[HISS] HfTiNi2Cu2In2 (P-4m2, tetragonal): density of states within about 0.4 eV of the Fermi level = 0.305 states/eV per atom
[PET-OMAD-S (machine-learned potential)] B19 WIr (Pmma, orthorhombic): volume = 14.7 Å³/atom; vs experimental value: volume = 14.78 Å³/atom (diffraction)
[MACE-MPA-0 (machine-learned potential)] RuRh2Pt (P4mm, tetragonal): volume = 14.4 Å³/atom
[DD-RSH-CAM] MgVO3 (Cmcm, orthorhombic): calculated widest gap near the Fermi level = 7.345 eV, calculated gap between filled and empty levels = 7.345 eV, largest spin moment on one atom = 0.822 μB
[MS-PBEl] Pd3In (P63/mmc), (0001) surface, 11.3 Å film: work function = 4.65 eV
[MS1] NiTe2V2O10 (P-1, triclinic), neutral O vacancy (Vac_{O}) (next to 1 Te and 2 V), relative to the pure elements, supercell of 30 atoms (remark: doubtful: it includes the strain energy of another functional's geometry): defect formation energy = 3.17 eV
[BLYP] WMoGe2Si2 (Amm2, orthorhombic): density of states within about 0.4 eV of the Fermi level = 0.190 states/eV per atom
[GGA-PBEsol] full-Heusler MnFe2Si, In substitutional on Mn (InMn), on 1 of 8 sublattice sites: density of states within about 0.4 eV of the Fermi level = 0.749 states/eV per atom, spin polarisation near the Fermi level = 74.93 %, net spin moment of the cell = 20 μB, largest spin moment on one atom = 2.544 μB
[GGA-PBEsol] Be2Zn3SSe4 (Imm2, orthorhombic): energy of formation = -0.73 eV/atom
[WC] SrCd2(110) surface (Imma, orthorhombic), 6.4 Å thick film: work function = 2.43 eV
[r2SCAN meta-GGA] SiTe (P-3m1, trigonal), ultrathin sheet, number of layers: 1 (remark: doubtful: it includes the strain energy of another functional's geometry): energy of formation = 0.08 eV/atom
[r2SCAN meta-GGA] Au5In (P4/mmm), Pb substituting for In, 1 in 4: density of states within about 0.4 eV of the Fermi level = 0.317 states/eV per atom
[HSE06 hybrid DFT] YAlN2 (P-4m2, tetragonal), Ge substitutional on Al (GeAl), on 1 of 8 sublattice sites: calculated widest gap near the Fermi level = 1.631 eV, calculated gap between filled and empty levels = 0.000 eV
[OFR2] ZrTi2Fe3 (P4/mmm, tetragonal): density of states within about 0.2 eV of the Fermi level = 0.322 states/eV per atom
[HSE06 hybrid DFT] Mn2AlGaGe2 (Imma, orthorhombic) (remark: doubtful): energy of mixing from MnGaGe and MnAlGe in the P4/nmm structure = 3.098 meV/atom
[HSE06 hybrid DFT] Ba2CrF6 (Cmce, orthorhombic): calculated band gap = 4.11 eV